Computed values

When rock-salt PbTe in Fm-3m (-1% biaxial strain in the (001) plane) is calculated with PBEsol (remark: without LO-TO splitting), the highest-frequency Γ mode without LO–TO splitting is 56 cm-1. As measured, unstrained PbTe (rock salt, Fm-3m) has a highest zone-centre phonon of 18 cm⁻¹ (5 K, optical spectroscopy).
We ran SevenNet-l3i5+D3(BJ) (machine-learned potential) on a 2D form of AsSbSTe₂ (remark: without LO-TO splitting) and found that its highest-frequency Γ mode without LO–TO splitting is 271 cm-1.
When 3R-molybdenum disulfide in R3m, #160 (at 1 GPa) is calculated with PET-OMat-S+D3(BJ) (machine-learned potential) (remark: without LO-TO splitting), the highest-frequency Γ mode without LO–TO splitting is 453 cm-1. Measurements on MoS2 (P63/mmc) at ambient pressure find a highest zone-centre phonon of 470 cm⁻¹ (300 K, infrared reflectivity).
We ran PET-OMat-S (machine-learned potential) on Al₁₂CuRu in Amm2, #38 (at 2.5 GPa) (remark: without LO-TO splitting) and found that its highest-frequency Γ mode without LO–TO splitting is 432 cm-1.